{"compound": "Mg1 Sn1 Te2", "space_group": "R-3m, no. 166", "method": "HSE06", "volume [Å³ per atom]": 29.2}
{"compound": "C5 Nb1 Si4", "space_group": "P3m1, no. 156", "method": "r²SCAN", "volume [Å³ per atom]": 11.1}
{"compound": "As1 Pd1 Y1", "space_group": "Pnma, no. 62", "method": "PBEsol", "volume [Å³ per atom]": 18.6}
{"compound": "L21 TiCu2Al", "method": "PET-OMat-S (machine-learned potential)", "volume [Å³ per atom]": 13.6, "lab value": "volume 13.66 Å³/atom (diffraction)"}